DFT results

crystal, symmetry, system, functional, remark, result, measured
tetragonal Cu₂MgPd₅, "I4/mmm, no. 139", -, r²SCAN+rVV10, -, density of states within about 0.2 eV of the Fermi level 0.838 states/eV per atom, -
Ta2O5, C2/m, -1.2% uniaxial strain along [100], DFT (PBEsol), -, "energy relative to the unstrained cell 0.461 meV/atom; uniaxial stress, positive in tension -0.378 GPa", -
monoclinic Hf₂O₇Ti₂, "C2/m, no. 12", on the lattice of Lu2Hf2O7, DFT (PBEsol), -, density of states within about 0.4 eV of the Fermi level 0.488 states/eV per atom; spin polarisation near the Fermi level 95.33 %; largest spin moment on one atom 0.883 μB, -
Ti4GaAlN2, P-6m2, -, PET-OMat-S (machine-learned potential), without LO-TO splitting, top optical phonon 596 cm-1, -
orthorhombic Cd₃Ti, "Pmmn, no. 59", -, revTPSS, -, density of states within about 0.2 eV of the Fermi level 0.922 states/eV per atom, -
PbHgTe2, C2/m, -, SevenNet-0 (machine-learned potential), without LO-TO splitting, top optical phonon 129 cm-1, -
monoclinic C₄H₄N₆O₅, "P2₁/c, no. 14", -, HISS+SOC, -, computed band gap 2.9 eV, "optical gap = 2.45 eV (295 K, optical absorption edge)"
Ti5Fe4Au, P4/mmm, -, DFT (PBEsol), -, density of states within about 0.2 eV of the Fermi level 0.500 states/eV per atom, -